First-principles data

With r2SCAN+rVV10, we obtain for Cr₂CF₂ in P3̄m1 a site magnetic moment (max.) of 2.46 Bohr magnetons, a magnetic polarization J of 0.00 T and a lowest energy among non-FM spin configurations, referenced to FM of -314.8 meV per magnetic atom.

Calculations on HfTiMn4Rh6 in C2/m with r²SCAN yield a site magnetic moment (max.) of 3.95 Bohr magnetons, a magnetic polarization J of 1.21 T, an absolute DOS spin polarization at EF of 57 % and a lowest energy among non-FM spin configurations, referenced to FM of 34 meV per magnetic atom.

With r2SCAN+U, we obtain for RuVO₂F₆ in Pc a site magnetic moment (max.) of 1.24 Bohr magnetons, a magnetic polarization J of 0.00 T and a lowest energy among non-FM spin configurations, referenced to FM of -264 meV per magnetic atom.

With r²SCAN, we obtain for LiLa in Pm3̄m a site magnetic moment (max.) of 0.24 Bohr magnetons, a magnetic polarization J of 0.12 T, an absolute DOS spin polarization at EF of 2 % and a lowest energy among non-FM spin configurations, referenced to FM of 9 meV per magnetic atom.

With r²SCAN, we obtain for MgTi₂Tl in P4/mmm a site magnetic moment (max.) of 1.08 Bohr magnetons, a magnetic polarization J of 0.00 T, an absolute DOS spin polarization at EF of 0.0 % and a lowest energy among non-FM spin configurations, referenced to FM of -30 meV per magnetic atom.

With r²SCAN, we obtain for EuOs₄Al₂Si₂ in I4/mmm a site magnetic moment (max.) of 6.58 Bohr magnetons, a magnetic polarization J of 0.48 T, an absolute DOS spin polarization at EF of 26 % and a lowest energy among non-FM spin configurations, referenced to FM of 9 meV per magnetic atom.

With r²SCAN, we obtain for Y₂MnCo₂Ni in C2/m a site magnetic moment (max.) of 3.33 Bohr magnetons, a magnetic polarization J of 0.60 T, an absolute DOS spin polarization at EF of 50 % and a lowest energy among non-FM spin configurations, referenced to FM of 24 meV per magnetic atom.

Calculations on calcite-type FeBO₃ in R3̄c with r2SCAN+rVV10 yield a site magnetic moment (max.) of 3.93 Bohr magnetons, a magnetic polarization J of 0.00 T and a lowest energy among non-FM spin configurations, referenced to FM of -170 meV per magnetic atom. Experimentally, FeBO3 (R-3c) has an ordered moment of 4.7 μB (for Fe, 77 K) and a saturation magnetisation of 0.0115 T (300 K, weak ferromagnetic moment).

Calculations on MnP in Fm-3m with r²SCAN yield a site magnetic moment (max.) of 3.77 Bohr magnetons, a magnetic polarization J of 1.44 T, an absolute DOS spin polarization at EF of 49 % and a lowest energy among non-FM spin configurations, referenced to FM of 5.1 meV per magnetic atom. When MnP (Pnma) is measured, the ordered moment is 1.3 μB (for Mn) and the saturation moment per atom is 0.6 μB (low-temperature saturation value).

Calculations on V3BC in Cmcm with r²SCAN yield a site magnetic moment (max.) of 0.25 Bohr magnetons, a magnetic polarization J of 0.03 T and an absolute DOS spin polarization at EF of 4 %.

Calculations on Sr2YIrO6 in P21/c with r²SCAN yield a site magnetic moment (max.) of 0.86 Bohr magnetons, a magnetic polarization J of 0.17 T, an absolute DOS spin polarization at EF of 100 % and a lowest energy among non-FM spin configurations, referenced to FM of 12 meV per magnetic atom.

Calculations on Rb2Eu2OTe2 in I4/mmm with HSE06 yield a site magnetic moment (max.) of 6.79 Bohr magnetons, a magnetic polarization J of 0.69 T and a lowest energy among non-FM spin configurations, referenced to FM of 0.0 meV per magnetic atom.